First-principles data

LAK run on tetragonal CeIn5Rh [#123] finished: spin moment of Ce = 1.03 μB [expt.: ordered moment 0.8 μB (for Ce, incommensurate helix, moments in a-b plane)]
r2SCAN meta-GGA run on wurtzite CdS finished: cohesive energy = 2.82 eV per atom [expt.: cohesive energy 2.84 eV per atom (heats of formation)]
HSE06 hybrid DFT run on wulfenite (MoO4Pb) finished: volume = 15 Å³/atom [expt.: volume 14.90 Å³/atom (diffraction)]
BLYP run on double perovskite AlCa2O6Ta finished: volume = 12 Å³/atom
DFT-LDA run on cubic B6Ce [#221] finished: spin moment of Ce = 0.46 μB [expt.: ordered moment 0.7 μB (CaB6 type, for Ce, 1.3 K)]
SCAN run on Na2Ti2Sb2O [I4/mmm] finished: lattice constant a = 4.153 Å, lattice constant c = 16.412 Å [expt.: a = 4.153, c = 16.56 Å (diffraction)]
PBE+D3 run on CdCl2-type NiCl2 [R-3m] (remark: D3 may have made this false) finished: calculated band gap = 1.2 eV [expt.: band gap 4.7 eV (single crystal, 100 K, photoconductivity)]
r2SCAN+D3 run on layered LiVO2 [R-3m] finished: longitudinal speed of sound = 7.74 km/s, transverse speed of sound = 4.59 km/s, Debye temperature = 734 K